DFT results

With PBE, we obtain for the (100) surface of lanthanum tantalate (LaTaO4) [I-4m2] (film thickness 10.0 Å) an EA of 3.00 eV.

With PBEsol, we obtain for the ScCu2InO4 (010) surface [C2/m] (film thickness 8.1 Å) an EA of 3.61 eV.

Calculations on the CuInSSe (010) surface [Cc] (film thickness 12.1 Å) with PBE yield an EA of 4.54 eV.

Calculations on the ScInN2 (010) surface [Pmmn] (film thickness 9.1 Å) with LAK yield an EA of 2.40 eV.

With PBE, we obtain for the (11-20) surface of YLuO3 [P-3m1] (7.2 Å film) an EA of 1.77 eV.

Calculations on an isolated sheet of α-arsenic(III) telluride (thickness 1 layer) with r2SCAN+D3(BJ) yield an EA of 4.14 eV.

Calculations on an isolated sheet of InGaS2 with r²SCAN yield an EA of 4.34 eV.

Calculations on the MgZn4O5 (100) surface [C2/m] (film thickness 8.7 Å) with HSEsol yield an EA of 4.68 eV. Measurements on Zn0.8Mg0.2O (P63mc) find an electron affinity of 3.7 eV (film, UPS and UV-vis Tauc gap).

Calculations on an isolated sheet of B4N3P [R-3m] (2 monolayers) with r2SCAN+D3(BJ) yield an EA of 2.92 eV.

With rev-vdW-DF2, we obtain for the (110) surface of gallium(III) arsenide (GaAs) (film thickness 12.1 Å) an EA of 4.18 eV. Experimentally, the (110) surface of GaAs (F-43m) has an electron affinity of 4.07 eV (single crystal, (110) face, photoelectric threshold minus gap).

Calculations on the (11-20) surface of MgZnO2 [P3m1] (9.8 Å film) with PBE yield an EA of 3.59 eV.

With HSE06@PBE, we obtain for the (010) surface of calcium fluoride (CaF2) [Pmc21] (film thickness 12.5 Å) an EA of 1.66 eV.

Calculations on the wurtzite cadmium telluride (11-20) surface (film thickness 11.5 Å) with r²SCAN yield an EA of 3.71 eV. Experiment gives CdTe (F-43m) an electron affinity of 4.5 eV (300 K).

Calculations on an isolated sheet of AlB3N4 with r²SCAN yield an EA of 1.17 eV.

Calculations on the xenotime-type scandium orthophosphate (110) surface (film thickness 9.3 Å) with r2SCAN+rVV10 yield an EA of 3.42 eV.

With PBEsol, we obtain for the CaHgF2I2 (11-20) surface [R-3m] (film thickness 5.9 Å) an EA of 3.97 eV.

Calculations on a sheet of MoSSe [P-3m1] (2 layers) with optB88-vdW yield an EA of 3.96 eV.

Calculations on the (010) surface of Pb3Cd2Se5 [C2/m] (12.0 Å film) with PBEsol yield an EA of 3.79 eV.

Calculations on the Ga2NP (11-20) surface [P3m1] (film thickness 3.5 Å) with r²SCAN yield an EA of 3.06 eV.

Calculations on the Hg5Se4Te (100) surface [I-4m2] (film thickness 6.6 Å) with LDA yield an EA of 4.70 eV.

Calculations on the PbZnPF (100) surface [P4/nmm] (film thickness 7.9 Å) with PBEsol yield an EA of 3.55 eV.

Calculations on the La2IrAgSb2 (11-20) surface [R3m] (film thickness 4.7 Å) with PBEsol yield an EA of 2.84 eV.

Calculations on the (11-20) surface of B2NP [P3m1] (8.6 Å film) with SCAN yield an EA of 3.81 eV.

Calculations on an isolated sheet of tungsten telluride (WTe2) with PBEsol yield an EA of 3.54 eV.

Calculations on the Ga5P3As2 (100) surface [I-4m2] (film thickness 5.9 Å) with PBE+D4 yield an EA of 4.88 eV.

Calculations on the (100) surface of HInO2 [Pmn21] (8.1 Å film) with revPBE+D3(BJ) yield an EA of 4.27 eV.

Calculations on an isolated sheet of BiSbSe3 with LDA yield an EA of 5.05 eV.

With HSEsol, we obtain for an isolated sheet of magnesium tetrahydroaluminate (MgAl2H8) [P-3m1] (3 monolayers) an EA of 2.91 eV.

With RPBE, we obtain for the CSi2 (100) surface [Imm2] (film thickness 9.7 Å) an EA of 4.70 eV.

With PBE, we obtain for the beta-silicon nitride (0001) surface [P63/m] (film thickness 7.3 Å) an EA of 3.85 eV. Experiment gives Si3N4 (amorphous) an electron affinity of 2.1 eV.

With PBE, we obtain for the PbMgSSe (11-20) surface [R3m] (film thickness 6.0 Å) an EA of 3.56 eV.

Calculations on the (001) surface of copper diphosphide (CuP2) [P21/c] (film thickness 13.7 Å) with LDA yield an EA of 5.36 eV.